Calculated properties

Task: estimate the r²SCAN result for Cu2 Ge1 Se4 Zn1 (P4̄2c).
Answer: volume 21.8 Å³/atom
As measured, Cu2 Ge1 Se4 Zn1 (I-42m) has a volume of 21.73 Å³/atom (diffraction).

Task: estimate the r2SCAN+rVV10 result for Li3La2Bi3 (R-3m).
Answer: calculated band gap 0.09 eV

Q: What does r²SCAN give for Ba2LuTaO6 (I4/mmm)?
A: The density is 8.17 g/cm³, the energy above competing phases is 14 meV/atom and the cohesive energy is 6.82 eV/atom.

Q: What does r2SCAN+U give for Ag₃W₃F₂₂ (silver tungsten fluoride) (P4/m)?
A: The formation energy is -2.34 eV/atom.

Q: What does r²SCAN give for NaNb3O8 (C2/c)?
A: The volume is 12.2 Å³/atom.
When NaNb3O8 (Pmmn) is measured, the volume is 14.05 Å³/atom (diffraction).

Q: What does r2SCAN+rVV10 give for Rb₂NaAu₃As₂ (rubidium sodium gold arsenide) (P2₁/m)?
A: The volume is 26.7 Å³/atom.

Q: What does GW (G0W0 from HSE06) give for RbYCdO₃ (rubidium yttrium cadmium oxide) (Cmcm) (start: HSE06)?
A: The calculated band gap is 4.54 eV.

Task: estimate the r2SCAN+rVV10 result for Ge1 O1 S2 Th1 (P4/nmm).
Answer: density 6.66 g/cm³, energy above competing phases 101 meV/atom and cohesive energy 5.95 eV/atom

Task: estimate the PBEsol result for H6 Mg1 O6 Sn1 (P1).
Answer: density 3.72 g/cm³
Experiment gives H6 Mg1 O6 Sn1 (schoenfliesite, Pn-3) a density of 3.483 g/cm³ (X-ray density from cell).

Q: What does r2SCAN+rVV10 give for Be1 F4 H3 K1 O1 (P3)?
A: The magnetic moment is 0.00 μB/atom.

Q: What does HSE06 give for Al1 Na1 O8 S2 (C2)?
A: The calculated least direct gap is 7.51 eV.

Task: estimate the r2SCAN+U result for Cs₂MnO₃ (cesium manganese oxide) (Cmcm).
Answer: density 4.53 g/cm³